DFT results

Q: What does PBEsol give for substitutional lead on the vanadium site in L12 VPd3 (1 in every 8 substituted) (remark: not the ground state)?
A: The length of lattice vector a is 3.863 Å, the mean distance between the dopant and its 12 nearest neighbours is 2.820 Å and the relative change in volume per atom is 2.034 %.

Task: estimate the PBEsol result for monoclinic NaAgF2 (space group #12).
Answer: elastic-constant Debye temperature TD 182.2 K

Task: estimate the r2SCAN+rVV10 result for a (0001) slab of rhombohedral Pd3Zn2Al2 (space group #166) (thickness t = 20.4 Å) (remark: doubtful: it includes the strain energy of another functional's geometry).
Answer: surface energy σ 1.5 J m-2

Task: estimate the SevenNet-l3i5+D3(BJ) (machine-learned potential) result for a (100) slab of tetragonal BaCuSeF (space group #129) (thickness t = 4.2 Å).
Answer: surface energy σ 0.6 J m-2

Q: What does PBEsol give for substitutional arsenic on the tellurium site (next to 3 Hf) in a sheet of Hf3SnSe6Te2 (1 in every 6 substituted) (remark: doubtful)?
A: The vacuum work function is 5.4 eV.

Q: What does MACE-MPA-0 (machine-learned potential) give for tetragonal ErV2Ga4 (space group #139)?
A: The volume is 16 Å³/atom.
Experimentally, ErV2Ga4 (I4/mmm) has a volume of 16.22 Å³/atom (diffraction).

Q: What does SOGGA11-X give for monoclinic CuInSiSe4 (space group #5)?
A: The calculated bandgap energy is 4.0 eV.

Q: What does PBEsol+D3(BJ) give for monoclinic In7P6As (space group #8) (remark: doubtful: it includes the strain energy of another functional's geometry)?
A: The ΔEf is -0.1 eV/atom.

Task: estimate the HISS result for the (11-20) surface of TaMo2CN2 (space group P-6m2) (5.8 Å film) (remark: doubtful: it includes the strain energy of another functional's geometry).
Answer: surface energy σ 3.4 J m-2

Q: What does r2SCAN+D3(BJ) give for substitutional oxygen on the carbon site (4-fold site) in rhombohedral Zr2Al2Si2C5 (space group #166) (1 in every 15 substituted)?
A: The energy of substitution is -2.6 eV.

Task: estimate the HSE06 result for a (001) slab of monoclinic ScZrCoSi2 (space group #12) (thickness t = 8.2 Å).
Answer: DOS within ~0.2 eV of EF 0.657 states/eV per atom

Q: What does HSE06 give for substitutional germanium on the silicon site (site 4 of 4) in monoclinic ordered Sr1.25Ca0.75Si (space group #6) (1 in every 8 substituted)?
A: The length of lattice vector a is 8.124 Å, the b is 4.984 Å, the unit-cell edge length c is 9.247 Å, the mean distance between the dopant and its 9 nearest neighbours is 3.317 Å and the relative change in volume per atom is 0.196 %.

Task: estimate the MS-B86bl result for orthorhombic LuScS2Br2 (space group #25).
Answer: hole effective mass (harmonic mean over directions) 0.517 m₀

Task: estimate the PET-MAD-S 1.6 (machine-learned potential) result for a neutral native phosphorus interstitial in triclinic Ga4Al2PAs5 (space group #1) (24-atom supercell, referenced to the pure elements).
Answer: defect formation enthalpy ΔHf 2.9 eV

Q: What does PBEsol give for a (100) slab of monoclinic CaAuInGa (space group #12) (thickness t = 15.6 Å)?
A: The vacuum work function is 3.2 eV.

Task: estimate the rev-vdW-DF2 result for tetragonal Ru4AuAl5 (space group #123).
Answer: DOS within ~0.2 eV of EF 0.530 states/eV per atom